crystal	symmetry	case	theory	remark	result	experimental value
trigonal YLiSe2	P-3m1	-	GGA-PBEsol	doubtful	c-axis phonon thermal conductivity κph at room temperature 1.467 W m-1 K-1; directionally averaged lattice thermal conductivity at room temperature without isotope scattering 2.831 W m-1 K-1	-
trigonal InGa2AlSb4	P3m1	-	r2SCAN meta-GGA	doubtful	c-axis phonon thermal conductivity κph at room temperature 11.80 W m-1 K-1	-
r-BN	-	+1% [11-20] uniaxial strain	rev-vdW-DF2	doubtful: two programs disagree under rev-vdW-DF2	c-axis phonon thermal conductivity κph at room temperature 9.194 W m-1 K-1	unstrained BN (hexagonal, P63/mmc): thermal conductivity 1.7 W/(m K) (polycrystal, along c, 298 K, pyrolytic BN, textured)
In2Ga3AlAs6	P3m1	-	GGA-PBEsol	doubtful	c-axis phonon thermal conductivity κph at room temperature 9.620 W m-1 K-1	-
AgCu2AsSe4	I-42m	-	r2SCAN meta-GGA	doubtful	c-axis phonon thermal conductivity κph at room temperature 1.019 W m-1 K-1	-
trigonal SbSeBr	P3m1	-	r2SCAN+D3(BJ)	doubtful	c-axis phonon thermal conductivity κph at room temperature 0.677 W m-1 K-1	-
hexagonal LuAlCO	P6_3mc	-	r2SCAN meta-GGA	doubtful	c-axis phonon thermal conductivity κph at room temperature 18.51 W m-1 K-1	-
trigonal Ga3P2Bi	P3m1	-	r2SCAN meta-GGA	doubtful; metallic, and in good metals electrons carry most of the heat; the lattice part leaves out scattering by electrons, so may be too high	c-axis phonon thermal conductivity κph at room temperature 5.569 W m-1 K-1	-
tetragonal GaAl4N5	I-4	-	r2SCAN meta-GGA	doubtful	c-axis phonon thermal conductivity κph at room temperature 95.81 W m-1 K-1	-
trigonal MgCd3S4	P3m1	-	GGA-PBEsol	doubtful	c-axis phonon thermal conductivity κph at room temperature 7.213 W m-1 K-1	-
GeSi5	I-4m2	at 1 GPa	r2SCAN meta-GGA	doubtful: two programs disagree under PBEsol	c-axis phonon thermal conductivity κph at room temperature 58.68 W m-1 K-1	-
rhombohedral GaAl2B2N5	R3m	under biaxial strain of -1.5% in the (0001) plane	GGA-PBEsol	doubtful	c-axis phonon thermal conductivity κph at room temperature 15.76 W m-1 K-1	-
rhombohedral Zn7S5Te2	R3m	-	r2SCAN meta-GGA	doubtful	c-axis phonon thermal conductivity κph at room temperature 6.683 W m-1 K-1	-
tetragonal PbTiO3	P4mm	+2% biaxial strain in the (110) plane	GGA-PBEsol	doubtful: two programs disagree under PBEsol	c-axis phonon thermal conductivity κph at room temperature 3.093 W m-1 K-1	unstrained PbTiO3 (P4mm): thermal conductivity 5.03 W/(m K) (300 K)
rhombohedral SrAl2TiO6	R-3	-	r2SCAN meta-GGA	doubtful	c-axis phonon thermal conductivity κph at room temperature 4.874 W m-1 K-1	-
trigonal Ga3AlP4	P3m1	-	GGA-PBEsol	doubtful	c-axis phonon thermal conductivity κph at room temperature 45.55 W m-1 K-1	-
rhombohedral InAl4As4Bi	R3m	-	r2SCAN meta-GGA	doubtful	c-axis phonon thermal conductivity κph at room temperature 9.632 W m-1 K-1	-
rhombohedral Cd5SSe4	R3m	-	r2SCAN meta-GGA	doubtful	c-axis phonon thermal conductivity κph at room temperature 6.811 W m-1 K-1	-
trigonal Ge5Sn	P-3m1	-	r2SCAN meta-GGA	doubtful; metallic, and in good metals electrons carry most of the heat; the lattice part leaves out scattering by electrons, so may be too high	c-axis phonon thermal conductivity κph at room temperature 16.44 W m-1 K-1	-
TiSiC2	P-4m2	at 10 GPa	r2SCAN meta-GGA	doubtful: two programs disagree under PBEsol	c-axis phonon thermal conductivity κph at room temperature 58.02 W m-1 K-1	-
2H-MoTe2	P6_3/mmc	-1% [11-20] uniaxial strain	rev-vdW-DF2	doubtful: the differences between the cells may be largely numerical noise or rounding	c-axis phonon thermal conductivity κph at room temperature 2.326 W m-1 K-1	unstrained MoTe2 (P63/mmc): thermal conductivity 2.5 W/(m K) (single crystal, along c, 300 K, TDTR)
tetragonal SrCaO2	P4/mmm	-	r2SCAN meta-GGA	doubtful: two programs disagree under PBEsol	c-axis phonon thermal conductivity κph at room temperature 7.779 W m-1 K-1	-
tetragonal In5AlAs6	P-4m2	-	GGA-PBEsol	doubtful: two programs disagree under PBEsol	c-axis phonon thermal conductivity κph at room temperature 10.65 W m-1 K-1	-
rhombohedral Sc4In2GaN7	R3m	-	GGA-PBEsol	doubtful	c-axis phonon thermal conductivity κph at room temperature 4.679 W m-1 K-1	-